| Formula | Space group | Case | Theory | Remark | Result | experiment |
|---|---|---|---|---|---|---|
| IrMo$_5$ | No. 65 | - | r2SCAN meta-GGA | without LO-TO splitting | highest optical phonon frequency at Γ 255 1/cm | - |
| WGe2 | P6222 | - | SG4 | - | density of states N(E) averaged over approximately E$_F$ ± 0.4 eV 0.309 states/eV per atom | - |
| Ag5Cu4 | I4/mmm | - | MACE-MPA-0 (machine-learned potential) | - | formation energy per atom 0.1 eV per atom | - |
| HfSSe | No. 156 | (0001) plane strained biaxially by -2.4% | PET-OMat-S+D3(BJ) (machine-learned potential) | - | average volume per atom 22 Å3/atom | - |
| Pt$_2$Mo | No. 71 | -1.5% strain applied along the [100] axis | DFT-LDA | - | minimum optical phonon frequency ω$_{min}$ at the Γ point (imaginary modes negative) 110.1 1/cm | - |
| As2Se3 | P-3m1 | +2.4% biaxial strain in the (0001) plane | SevenNet-l3i5+D3(BJ) (machine-learned potential) | without LO-TO splitting | highest optical phonon frequency at Γ 253 1/cm | - |
| Sn$_4$PdCo$_2$ | No. 166 | (0001) plane strained biaxially by +2.25% | MACE-MPA-0 (machine-learned potential) | without LO-TO splitting | highest optical phonon frequency at Γ 186 1/cm | - |
| SnAg$_4$Ni | No. 12 | - | r2SCAN meta-GGA | - | crystal density 9.898 g/cm³; mean NN distance 2.702 angstrom; cell length a 9.363 angstrom; b-axis lattice constant 4.437 angstrom; lattice constant c 5.451 angstrom; β (conventional cell) 115.6 deg | - |
| ZrHfPb$_2$O$_6$ | No. 146 | - | GGA-PBEsol | - | directionally averaged long-wavelength refractive index 2.272 | - |
| Au$_3$RbTe$_2$ | No. 164 | - | r2SCAN meta-GGA | doubtful: two programs disagree under PBEsol | m$_e$* 0.72 m_0 | - |
| Bi2SeSTe | Cm | - | DFT-LDA | doubtful: it includes the strain energy of another functional's geometry | ΔH$_{mix}$ relative to Bi$_2$Se$_2$Te (R$\bar{3}$m) and Bi$_2$S$_2$Te (R$\bar{3}$m) 0.001 meV/atom | - |
| HgZnS2 | Pna21 | - | optB88-vdW | - | average volume per atom 23 Å3/atom | - |
| rock salt silver chloride | No. 225 | +1.6% strain applied along the [111] axis | GGA-PBEsol | - | computed bandgap energy 0.7 eV | unstrained AgCl (Fm-3m): band gap 3.28 eV |
| InTaTiC | No. 186 | - | HSE06 hybrid DFT | - | average volume per atom 15 Å3/atom | - |
| CsH2As | C2 | - | r2SCAN+D4 | - | formation energy per atom -0.3 eV per atom | - |
| Ge$_7$Si$_3$ | No. 160 | (11$\bar{2}$0) plane strained biaxially by +2.4% | HSEsol | - | computed direct band gap 1.029 eV; E$_{strain}$ 14.69 meV/atom; ⟨σ$_∥$⟩ (tension positive) 4.403 GPa | - |
| CaSr$_3$S$_3$O | No. 38 | - | HSE06 hybrid DFT | - | computed bandgap energy 3.7 eV | - |
| Cu2O | Pn-3m | at 4 GPa | rigid-ion Morse (force field) | - | average volume per atom 13 Å3/atom | Cu2O (Pn-3m) at ambient pressure: volume 12.96 Å³/atom (diffraction) |
| AuLuOS | No. 67 | - | LDA (VWN) | - | computed direct band gap 0.251 eV | - |
| K2Ba2AsP | P-4m2 | - | r2SCAN+D3(BJ) | - | computed bandgap energy 1.4 eV | - |
| Zn$_2$Cd$_2$MgO$_5$ | No. 160 | - | DFT-LDA | - | formation energy per atom -1.6 eV per atom | - |
| Ga$_3$NP$_2$ | No. 21 | - | r2SCAN meta-GGA | - | average volume per atom 17 Å3/atom | - |
| KNaMg2Si4O10F2 | C2/m | -3% uniaxial strain along [100] | AM05 | - | computed bandgap energy 5.5 eV | - |
| Zn$_4$W$_2$Ti$_5$Zr | No. 139 | - | GGA-PBEsol | - | minimum optical phonon frequency ω$_{min}$ at the Γ point (imaginary modes negative) 82.16 1/cm | - |